PET-MAD-S 1.6 (machine-learned potential) run on Pb5Zn2Se3Te4 (Imm2, no. 44) finished: average volume per atom = 30.2 Å³/atom
PET-OMat-S (machine-learned potential) run on Au2SnBi (Cm) finished: E_f = -0.11 eV atom⁻¹
PET-OMAD-S (machine-learned potential) run on Y4Pt3Ga (Pmm2), +1% biaxial strain in the (001) plane finished: strain energy = 1.470 meV per atom, half-trace of the in-plane stress tensor (compression negative) = 1.057 GPa
rigid-ion Morse (force field) run on ZnSnO3 (zinc tin oxide) (R32, no. 155) finished: bulk modulus K = 160 GPa
DFT (r2SCAN) run on Mg2NiGaO6 (magnesium nickel gallium oxide) (R3, no. 146), +0.5% biaxial strain in the (0001) plane finished: magnetic moment per atom = 0.10 μB per atom
rev-vdW-DF2 run on skippenite (Bi2Se2Te) (R-3m), +1.5% biaxial strain in the (11-20) plane finished: average volume per atom = 31.4 Å³/atom [experimental value: unstrained Bi2Se2Te (R-3m): volume 29.43 Å³/atom (diffraction)]
DFT-PBEsol run on Ni3Co3Ga2 (Pmmm), +3.6% biaxial strain in the (001) plane finished: average DOS within approximately ±0.2 eV of the Fermi level = 1.171 states/eV per atom, spin polarization P close to the Fermi level = -75.94 %, maximum spin magnetic moment on a single atom = 1.438 μ_B, strain energy = 14.47 meV per atom, half-trace of the in-plane stress tensor (compression negative) = 5.327 GPa
DFT-PBEsol run on CaK2Se2 (calcium potassium selenide) (P-3m1, no. 164), +1.6% biaxial strain in the (10-10) plane, other dimensions held finished: electron band mass = 0.24 m_0
DFT (r2SCAN) run on La3FeIn (Pm-3m) finished: average volume per atom = 29.0 Å³/atom
DFT (r2SCAN) run on VCr2B4 (vanadium chromium boride) (Immm, no. 71) finished: average volume per atom = 8.0 Å³/atom
WC run on Cu finished: average volume per atom = 11.5 Å³/atom [experimental value: volume 11.81 Å³/atom (diffraction)]
PET-OMat-S (machine-learned potential) run on Ta-Rh-Pd-Zn compound TaRhPdZn (I-4m2, no. 119) finished: G_VRH = 73.09 GPa, Hill Young's modulus EH = 195.8 GPa, elastic stiffness coefficient c11 = 245.3 GPa, elastic stiffness coefficient c12 = 190.7 GPa, elastic stiffness coefficient c13 = 159.7 GPa, elastic stiffness coefficient c33 = 329.5 GPa
BEEF-vdW run on Ba2OSe (P4/nmm) finished: E_f = -2.38 eV atom⁻¹
PET-OMAD-S (machine-learned potential) run on Pb2Mg2SSe3 (P4mm, no. 99) finished: G_VRH = 22.85 GPa, Hill Young's modulus EH = 59.50 GPa, elastic stiffness coefficient c11 = 85.54 GPa, elastic stiffness coefficient c12 = 45.83 GPa, elastic stiffness coefficient c13 = 19.26 GPa, elastic stiffness coefficient c33 = 111.0 GPa
DFT (LDA) run on NaZnSb (sodium zinc antimonide) (P4/nmm, no. 129) finished: average DOS within approximately ±0.2 eV of the Fermi level = 0.132 states/eV per atom
DFT (r2SCAN) run on Sr3Al3Si2SbO14 (P321, no. 150), -1.5% biaxial strain in the (0001) plane finished: strain energy = 3.779 meV per atom, half-trace of the in-plane stress tensor (compression negative) = -2.936 GPa
DFT (LDA) run on TiPdSi2 (P4/mmm), -1% biaxial strain in the (001) plane finished: computed band gap = 0.00 eV
DFT (LDA) run on AgGaS2 (P3m1), -1.5% uniaxial strain along [11-20] (remark: doubtful) finished: hole effective mass mh* harmonically averaged over directions = 0.511 m_0
DFT-PBEsol run on Na2BrI (P4/mmm) finished: G_VRH = 10.25 GPa, Hill Young's modulus EH = 26.03 GPa, elastic stiffness coefficient c11 = 32.12 GPa, elastic stiffness coefficient c12 = 15.93 GPa, elastic stiffness coefficient c13 = 8.31 GPa
DFT-PBEsol run on MgNa2SnTe4 (magnesium sodium tin telluride) (I-4, no. 82) finished: density = 4.028 g/cm^3, ⟨dNN⟩ = 2.850 angstrom, unit-cell parameter a = 7.432 angstrom, mean Te-site bond distance (CN = 4) = 2.946 angstrom
SCAN run on Mg8SeTe7 (Pmm2, no. 25) finished: electron band mass = 0.22 m_0
DFT-PBEsol run on BaCdNH (P63mc) (remark: doubtful: two programs disagree under PBEsol) finished: refractive index at a wavelength of 193 nm = 1.766
DFT (r2SCAN) run on Ti2NbMo3 (R-3m) finished: density = 7.655 g/cm^3, ⟨dNN⟩ = 2.772 angstrom, unit-cell parameter a = 5.228 angstrom, c = 13.10 angstrom, mean Ti-site bond distance (CN = 16) = 3.123 angstrom
TM run on Nb-Cu compound NbCu3 (Fm-3m, no. 225) finished: R at 589 nm = 54.36 %, refractive index at a wavelength of 589 nm = 2.792, imaginary part of the refractive index at 589 nm = 3.177, refractive index at a wavelength of 193 nm = 1.503, imaginary part of the refractive index at 193 nm = 2.355